{"compound": "NaCl-type MgSe", "method": "PBEsol+D3(BJ)", "volume [Å³/atom]": 19.4}
{"compound": "wurtzite GaN", "space_group": "P63mc", "system": "-3% uniaxial strain along [0001]", "method": "PBE+rVV10L", "volume [Å³/atom]": 11.4, "observed": "unstrained GaN (P63mc): volume = 11.52 Å³/atom (diffraction)"}
{"compound": "β-LiAl", "space_group": "Fd-3m", "method": "PBE+D3(BJ)", "volume [Å³/atom]": 15.1}
{"compound": "ZnO", "system": "-2.4% biaxial strain in the (0001) plane", "method": "GGA-PBE", "volume [Å³/atom]": 12.0, "observed": "unstrained ZnO (P63mc): volume = 11.90 Å³/atom (293 K, diffraction)"}